Simulation summary

At the HSE12s+SOC level, Ba3LaO4 in I4/mmm shows a calculated energy gap of 0.00 eV. At the PET-OMAD-S (machine-learned potential) level, hexagonal TiPdAl in P6<sub>3</sub>/mmc, No. 194 shows a bulk elastic modulus of 143 GPa. According to DFT (r2SCAN), hexagonal YCd<sub>2</sub> in P6/mmm, No. 191 has a softest optical mode frequency at q = 0 (negative if unstable) of 70.12 cm-1. At the r2SCAN+D3(BJ) level, monoclinic Sb<sub>2</sub>S<sub>2</sub>Te in C2/m, No. 12 shows a highest phonon frequency at q = 0 for the cell used in the calculation of 262.4 cm-1. As measured, unstrained Fe3Sn (P63/mmc) has a volume of 13.98 Å³/atom (diffraction). According to hybrid DFT (HSE06), hexagonal Fe<sub>3</sub>Sn (+0.5% [1-100] uniaxial strain) has an atomic volume of 14.8 Å^3/atom. At the rMS-RPBEl level, trigonal NbGaF<sub>6</sub> in P312, No. 149 (biaxial ε<sub>∥</sub> = +0.8%, (0001) plane) shows an E(ε) − E(0) of -0.239 meV per atom and an average of the two in-plane principal stresses (tension taken as positive) of 0.095 GPa. According to DFT (PBEsol), orthorhombic NbV<sub>3</sub>C<sub>4</sub> in Pmm2, No. 25 has an enthalpy of formation of 0.12 eV atom⁻¹. According to DFT (r2SCAN), Rh7Sn in Fm-3m has a mass density of 12.13 g/cm³, an average nearest-neighbor distance of 2.728 Å, an a of 7.717 Å and an avg. NN distance at the Rh site (12 neighbors) of 2.728 Å. According to DFT (PBEsol), tetragonal Hg<sub>2</sub>SiS<sub>4</sub> in I-4, No. 82 has an atomic volume of 22.5 Å^3/atom. At the DFT (r2SCAN) level, rhombohedral NaLuPoTe in R-3m, No. 166 ((2,2) superlattice) shows an average ε<sub>∞</sub> of 7.138 and a polarization-averaged long-wavelength refractive index of 2.672. According to hybrid DFT (HSE06), rhombohedral YLuO<sub>3</sub> in R32, No. 155 has a calculated energy gap of 6.01 eV. According to BLYP, tetragonal Ca<sub>2</sub>AuPd in P4/mmm, No. 123 has an elastic tensor component C<sub>13</sub> of 35.10 GPa, an elastic tensor component C<sub>33</sub> of 88.90 GPa, an elastic tensor component C<sub>44</sub> of 26.50 GPa, a Voigt-Reuss-Hill Poisson ratio ν<sub>VRH</sub> of 0.285, a longitudinal sound velocity v<sub>l</sub> (polycrystalline) of 3.664 km s⁻¹ and a S-wave velocity of the polycrystalline material of 2.008 km s⁻¹. According to hybrid DFT (HSE06), CaIrPtSi2 in I-4m2 has an enthalpy of formation of -1.01 eV atom⁻¹. At the GW (G0W0@HSE06) level, trigonal YTlSnI<sub>6</sub> in P312, No. 149 (same cell size and shape as YTlGeI<sub>6</sub>) shows a calculated minimum direct band gap of 4.181 eV. According to hybrid DFT (HSE06), tetragonal ZrTiPd in P4/mmm, No. 123 has a bulk elastic modulus of 140 GPa. According to DFT-LDA, tetragonal Fe<sub>2</sub>Ni<sub>3</sub>Au in P4/mmm, No. 123 (same cell size and shape as Fe<sub>2</sub>Ni<sub>3</sub>Cu) has a mean density of states in a window of roughly ±0.2 eV centred on E<sub>F</sub> of 0.772 states/eV per atom, a spin polarization near the Fermi level of -23.11 % and a largest local spin magnetic moment μ<sub>spin</sub> of 2.321 μB.